Calculated properties

Within r²SCAN, C15 NbCr2 (space group Fd-3m) is found to have a shear modulus of 63.5 GPa, a Young's modulus of 175 GPa, a Poisson ratio of 0.38, a density of 7.92 g/cm³, a hydrostatic bulk modulus of 243 GPa and a universal anisotropy index of 0.18. Experimentally, it has a shear modulus of 79.6 GPa (experiment quoted from Chu et al. 1995), a Young's modulus of 220 GPa (Laves), a Poisson's ratio of 0.34 (experiment quoted from Chu et al. 1995), a density of 7.7 g/cm³ (C15, 298 K) and a bulk modulus of 229.4 GPa (experiment quoted from Chu et al. 1995).
Within r²SCAN, yttrium triformate (Y(HCO2)3) (space group R3m) is found to have a distance to the next valence band of 0.00 eV.
Sc6Sn2C (space group Fm-3m) was studied in r²SCAN, where its sizes of spin moments (with spin-orbit coupling, Sc) equals 0.21 μB and its net spin moment (with spin-orbit coupling) equals 2.84 μB per formula unit.
Within r²SCAN, Ge2 Hf3 Mn3 Si1 (space group P-62m) is found to have a bulk modulus of 136 GPa.
Within r²SCAN, Rh1 Si2 Ti2 (space group P4/mbm) is found to have a mean interband ε2 from 800 to 2500 nm of 27.
Within r²SCAN, Ir1 Rh1 W1 (space group P21/m) is found to have a unscreened plasma energy of free electrons of 4.42 eV, a least unscreened plasma energy over polarisations of 3.36 eV, a sunlight absorbed by an opaque piece of 37 %, a daylight through a 10 nm film of 10 %, a width of hyperbolic range of 0.00 eV and a mean interband ε2 from 800 to 2500 nm of 49.
Within r²SCAN, B10 Ba2 H2 Na2 O19 (space group C2) is found to have a shear modulus of 41.0 GPa, a Young's modulus of 106 GPa, a Poisson ratio of 0.30, a density of 3.42 g/cm³, a hydrostatic bulk modulus of 86.4 GPa and a universal anisotropy index of 3.5.
HoTc2 (space group P63/mmc) was studied in r²SCAN, where its interband ε2 (3 eV) equals 18 and its interband ε2 (5 eV) equals 8.1.
Within r²SCAN, Ga3 Re1 (space group P42/mnm) is found to have a mean interband ε2 from 800 to 2500 nm of 9.8.
Within r²SCAN, Nb5ZnB2 (space group I4/mcm) is found to have a nearest neighbours (B–B) of 1.97 Å, a nearest neighbours (Nb–B) of 2.40 Å and a nearest neighbours (Nb–Zn) of 2.69 Å.
Within r²SCAN, Al1 Ga4 Mg2 (space group I4/mmm) is found to have a resistivity times mean free path along worst axis of 27.4 ×10⁻¹⁶ Ω m².
Cd2 K1 P3 Zn2 (space group R-3m) was studied in r²SCAN, where its shear modulus equals 29.9 GPa, its Young's modulus equals 75.1 GPa, its Poisson ratio equals 0.26, its density equals 4.51 g/cm³, its hydrostatic bulk modulus equals 49.2 GPa and its universal anisotropy index equals 0.99.
Within r²SCAN, TiPtZn2 (space group F-43m) is found to have a bulk modulus of 162 GPa.
perovskite SrHfS3 (space group Pnma) was studied in r²SCAN, where its electrons per atom (filled shells, Hf 5d) equals 2.6, its electrons per atom (filled shells, S 3p) equals 4.9 and its band centre from the valence band top (filled shells, S 3p) equals -2.46 eV.
Within r²SCAN, ordered BaZn2Ge1.5Si0.5 (space group P-4m2) is found to have a bulk modulus of 62 GPa.
Ni5 Sb1 Sc1 (space group P4/mmm) was studied in r²SCAN, where its electrons per atom (filled shells, Sb 5p) equals 3.7 and its band centre from the Fermi level (filled shells, Sb 5p) equals -4.40 eV.